{"formula": "cubic In4Au4BiSb3", "sg": "P-43m, no. 215", "xc": "HSE06", "remark": "without LO-TO splitting", "highest zone-center phonon [cm-1]": 135}
{"formula": "cubic NbV2", "sg": "Fd-3m, no. 227", "xc": "optB88-vdW", "remark": "without LO-TO splitting", "highest zone-center phonon [cm-1]": 346}
{"formula": "rhombohedral YCo2Zn", "sg": "R3m, no. 160", "xc": "PBEsol", "remark": "without LO-TO splitting", "highest zone-center phonon [cm-1]": 248}
{"formula": "orthorhombic Si4GeSn3", "sg": "Pmm2, no. 25", "case": "-0.8% biaxial strain in the (010) plane", "xc": "GFN1-xTB (tight binding)", "remark": "without LO-TO splitting", "highest zone-center phonon [cm-1]": 480}
{"formula": "MnCoTe", "sg": "F-43m", "case": "+1.5% uniaxial strain along [111]", "xc": "PBEsol", "remark": "without LO-TO splitting", "highest zone-center phonon [cm-1]": 253}
{"formula": "tetragonal ScAg2GaS4", "sg": "I-4, no. 82", "xc": "PBEsol", "remark": "without LO-TO splitting", "highest zone-center phonon [cm-1]": 361}
{"formula": "rhombohedral La2Rh3Pt", "sg": "R-3m, no. 166", "xc": "HSE06", "remark": "without LO-TO splitting", "highest zone-center phonon [cm-1]": 233}
{"formula": "trigonal TiMoSi2C4", "sg": "P3m1, no. 156", "case": "at 16 GPa", "xc": "r2SCAN", "remark": "without LO-TO splitting", "highest zone-center phonon [cm-1]": 850}
{"formula": "monoclinic MgBe2SeS2", "sg": "Cc, no. 9", "xc": "r2SCAN", "remark": "without LO-TO splitting", "highest zone-center phonon [cm-1]": 552}
{"formula": "In3Al2SbSe6", "sg": "C2/m", "xc": "PET-MAD-S 1.6 (machine-learned potential)", "remark": "without LO-TO splitting", "highest zone-center phonon [cm-1]": 293}
{"formula": "orthorhombic In2S", "sg": "Cmcm, no. 63", "case": "-1.5% biaxial strain in the (001) plane", "xc": "r2SCAN", "remark": "without LO-TO splitting", "highest zone-center phonon [cm-1]": 180}
{"formula": "tetragonal RbMg4Sb3", "sg": "P4/mmm, no. 123", "xc": "LC-ωPBE+SOC", "remark": "without LO-TO splitting", "highest zone-center phonon [cm-1]": 295}
{"formula": "trigonal In7Pb2", "sg": "P-31m, no. 162", "xc": "HSE06", "remark": "without LO-TO splitting", "highest zone-center phonon [cm-1]": 105}
{"formula": "Al5As2Sb3", "sg": "I-4m2", "case": "-2% biaxial strain in the (001) plane", "xc": "PBEsol", "remark": "without LO-TO splitting", "highest zone-center phonon [cm-1]": 364}
{"formula": "tetragonal TaRhCoZn", "sg": "I-4m2, no. 119", "xc": "r2SCAN", "remark": "without LO-TO splitting", "highest zone-center phonon [cm-1]": 231}
{"formula": "Mo3HfS7Te", "sg": "P3m1", "xc": "HSE06+D3(BJ)", "remark": "without LO-TO splitting", "highest zone-center phonon [cm-1]": 480}
{"formula": "tetragonal Sr2BaCd", "sg": "P4mm, no. 99", "xc": "HSE06", "remark": "without LO-TO splitting", "highest zone-center phonon [cm-1]": 97}
{"formula": "BaWS4", "sg": "I41/amd", "xc": "r2SCAN", "remark": "without LO-TO splitting", "highest zone-center phonon [cm-1]": 496}
{"formula": "chalcopyrite CdGeAs2", "experiment": "highest zone-centre phonon = 273.7 cm⁻¹ (room-temperature micro-Raman)", "xc": "r2SCAN", "remark": "without LO-TO splitting", "highest zone-center phonon [cm-1]": 262}
{"formula": "tetragonal Ag2TeI4", "sg": "I4/m, no. 87", "case": "+1.6% biaxial strain in the (100) plane, other dimensions held", "xc": "PBEsol", "remark": "without LO-TO splitting", "highest zone-center phonon [cm-1]": 142}
{"formula": "monoclinic Li2Zn2AsP", "sg": "Cm, no. 8", "case": "+1.2% uniaxial strain along [100]", "xc": "r2SCAN", "remark": "without LO-TO splitting", "highest zone-center phonon [cm-1]": 344}
{"formula": "rhombohedral CsBrF6", "sg": "R-3m, no. 166", "experiment": "CsBrF6 (R-3): highest zone-centre phonon = 562 cm⁻¹ (powder, Raman)", "xc": "SG4", "remark": "without LO-TO splitting", "highest zone-center phonon [cm-1]": 548}
{"formula": "tetragonal CuNiGaAl", "sg": "P4mm, no. 99", "xc": "PBEsol", "remark": "without LO-TO splitting", "highest zone-center phonon [cm-1]": 317}
{"formula": "tetragonal LiYO2", "sg": "I41/amd", "xc": "MACE-MPA-0+D3(BJ) (machine-learned potential)", "remark": "doubtful: it relaxed to a cell whose proportions differ from the given one's by over 8%; without LO-TO splitting", "highest zone-center phonon [cm-1]": 473}